Task: estimate the PBE result for Li1 N2 Na1 O6 (space group R-3).
Answer: theoretical density 2.234 g/cc, average distance from each atom to its closest neighbor 1.476 Å, lattice parameter a 4.938 Å, c 16.25 Å, mean interatomic distance between sodium and its 6 nearest neighbouring atoms 2.448 Å and mean interatomic distance between lithium and its 6 nearest neighbouring atoms 2.172 Å

Q: What does PBE give for Au2 Ga3 Tl1 (space group Fmm2)?
A: The density of states N(E) averaged over approximately E_F ± 0.4 eV is 0.372 states/eV per atom.

Q: What does PBEsol give for tin incorporated on the aluminum sublattice in Al1 Li1 O2 (space group P41212) (site fraction 1/8)?
A: The computed largest spacing between adjacent energy levels near the Fermi level is 2.868 eV and the computed energy gap between occupied and unoccupied states is 0.000 eV.

Task: estimate the MACE-MPA-0 (machine-learned potential) result for S3 Y2 (space group Pbcn).
Answer: mean atomic volume 24.5 A^3/atom
When S3 Y2 (P21/m) is measured, the volume is 23.57 Å³/atom (293 K, diffraction).

Task: estimate the LAK result for platinum incorporated on the chromium sublattice in Cr1 Na1 Se2 (space group R-3m) (25% Pt-doped) (remark: doubtful: the moment doesn't fit the electron count, so bands are partly filled on this k-mesh).
Answer: cell spin magnetic moment 8.123 μB and maximum atom-resolved spin moment 3.087 μB

Q: What does PBE give for rock-salt PbSe (space group Fm-3m)?
A: The polycrystalline longitudinal sound velocity is 3.223 km/s, the polycrystalline transverse sound velocity is 1.836 km/s and the Debye characteristic temperature from elastic data is 195.6 K.
Experimentally, PbSe (Fm-3m) has a longitudinal speed of sound of 3200 m/s (300 K, ultrasonic pulse-echo), a transverse speed of sound of 1750 m/s (300 K, ultrasonic pulse-echo) and a Debye temperature of 138 K (cubic, single crystal).

Task: estimate the LDA result for V substituting for Hf (site 2 of 3) in Hf3ZrS7Se (space group P1) (1 in 6).
Answer: computed energy gap between occupied and unoccupied states 0.000 eV

Task: estimate the PBE result for the Ge3 Pb2 Sn1 (1 0 0) surface (space group I-4m2) (6.7 Å thick film).
Answer: γ_surf 0.50 J m-2

Task: estimate the PET-OMat-S (machine-learned potential) result for a neutral molybdenum antisite on the sulfur site (next to 3 Mo) in Mo1 S4 Ti1 (space group P-6m2) (24-atom cell, chemical potentials of the pure elements) (remark: doubtful: it includes the strain energy of another functional's geometry).
Answer: formation enthalpy 3.23 eV

Task: estimate the rev-vdW-DF2 result for manganese incorporated on the antimony sublattice (next to 6 Se) in Ge1 Sb2 Se2 Te2 (space group R3m) (site fraction 1/8) (remark: doubtful: the moment doesn't fit the electron count, so bands are partly filled on this k-mesh).
Answer: cell spin magnetic moment 4.588 μB and maximum atom-resolved spin moment 4.082 μB

Task: estimate the rev-vdW-DF2 result for a neutral cadmium antisite on the magnesium site in Ag2 Cd1 Mg1 (space group Fm-3m) (supercell of 32 atoms).
Answer: density of states N(E) averaged over approximately E_F ± 0.4 eV 0.278 states/eV per atom

Q: What does PET-OMat-S (machine-learned potential) give for a neutral vacant nickel site in Ni1 Ru1 Si2 Zr1 (space group I-4m2) (25-atom cell, chemical potentials of the pure elements)?
A: The formation enthalpy is 2.04 eV.

Q: What does r²SCAN+rVV10 give for C5 Ge1 Pb1 Si3 (space group R3m)?
A: The electron effective mass m* is 0.33 m0.

Q: What does MACE-MPA-0 (machine-learned potential) give for Ge substituting for Ga in La2GaAlO6 (space group R-3) (1 in 4)?
A: The energy of substitution is 1.16 eV.

Q: What does PBE+D3(BJ) give for Ga1 In3 S1 Se3 (space group Pm)?
A: The computed smallest direct gap is 0.441 eV.

Task: estimate the PBE result for the wurtzite ZnTe (11-20) surface (space group P63mc) (8.7 Å thick film).
Answer: E_vac − E_VBM 5.39 eV
In experiments on ZnTe (phase not stated), the ionisation energy is 5.76 eV (photothreshold).

Task: estimate the PW91 result for a neutral O interstitial in Se (space group P3121) (27-atom cell, from the pure elements) (remark: doubtful: it includes the strain energy of another functional's geometry).
Answer: formation enthalpy 0.29 eV

Q: What does r²SCAN give for a neutral copper interstitial defect in C3 Ge2 Pb1 (space group P3m1) (supercell of 24 atoms)?
A: The density of states N(E) averaged over approximately E_F ± 0.4 eV is 0.198 states/eV per atom.

Q: What does PBEsol give for phosphorus incorporated on the arsenic sublattice in ThCr2Si2-type BaFe2As2 (site fraction 1/10)?
A: The lattice parameter a is 3.905 Å, the c is 12.36 Å, the mean distance between the dopant and its 4 nearest neighbours is 2.175 Å and the change in cell volume per atom is -0.807 %.

Task: estimate the PBEsol result for the Al1 As5 Ga1 In3 (11-20) surface (space group R3m) (4.2 Å thick film).
Answer: γ_surf 0.48 J m-2

Task: estimate the r²SCAN result for barium incorporated on the strontium sublattice in α-SrSi2 (site fraction 1/16).
Answer: energy of substitution 0.02 eV

Q: What does PW91 give for a film, in (001) orientation, of In1 N3 Sc2 (parent-cubic {110} orientation, thickness of about 10 Å, with replacement of the outermost scandium by yttrium)?
A: The E_vac − E_VBM is 2.86 eV.

Q: What does PBE give for tin incorporated on the niobium sublattice (site 1 of 3) in N4 Nb3 Ru1 (space group P3m1) (biaxial ε_∥ = -0.75% on (0001), 16.7% Sn)?
A: The density of states N(E) averaged over approximately E_F ± 0.4 eV is 0.455 states/eV per atom.

Q: What does PBE+D3 give for a two-dimensional crystal of Bi2 In1 S6 Sb1 (space group Cm) (layer number N = 1)?
A: The cleaving energy is 0.37 J m-2.

Task: estimate the PBEsol result for a film, in (110) orientation, of Ni1 Pt1 (parent-cubic {100} orientation, thickness of about 8 Å, with replacement of the outermost platinum by aluminum).
Answer: density of states N(E) averaged over approximately E_F ± 0.2 eV 0.849 states/eV per atom

Q: What does PBE give for the Mo1 N1 (10-10) surface (space group P63/mmc) (5.0 Å thick film)?
A: The γ_surf is 1.81 J m-2.

Q: What does LDA give for the C11b WSi2 (0 0 1) surface (15.7 Å thick film)?
A: The work function is 4.68 eV.
When WSi2 (I4/mmm) is measured, the work function is 4.7 eV (approximate mid-value of reported values).

Q: What does PBE+D3(BJ) give for Ga6 In6 S1 Se9 Te2 (space group P31m)?
A: The harmonic mean of the directional hole effective masses is 0.139 m0 and the alloy formation enthalpy from the P3m1 parent compounds In2Ga2SSe3 and In2Ga2TeSe3 is -4.629 meV per atom.

Task: estimate the HSEsol result for the Al1 In1 N6 Sc4 (0 1 0) surface (space group C2/m) (14.0 Å thick film).
Answer: electron affinity χ 2.24 eV

Q: What does PBEsol give for the (010) surface of HfZrO4 (space group Pmmn) (5.4 Å film)?
A: The electron affinity χ is 2.19 eV.

Q: What does PBEsol give for the (100) surface of SrPd2As2 (space group P4/nmm) (4.4 Å film)?
A: The work function is 3.97 eV.

Q: What does PBEsol give for the Li1 Na1 O4 (1 1 0) surface (space group P2/m) (5.1 Å thick film)?
A: The work function is 4.80 eV.